DFT results

compound & space group & case & method & result & experiment \\
\hline
monoclinic LaAc4Mg2AlSi2N10 & P21/m, monoclinic & - & hybrid DFT (HSE06) & theoretical VBM–CBM gap 1.84 eV & - \\
scheelite-type HfSiO4 & - & - & DFT (r2SCAN) & G-modulus 123 GPa; Young's modulus E 318 GPa & HfSiO4 (I41/amd): Young's modulus 297 GPa (powder, nanoindentation) \\
tetragonal AgHg2BS4 (110) & I-42m, tetragonal & - & DFT (r2SCAN) & specific surface energy 0.28 J/m2 & - \\
Rh2Au3Zn3 & P21/m & no spin & DFT (r2SCAN) & atomic volume 15.1 Å^3/atom & - \\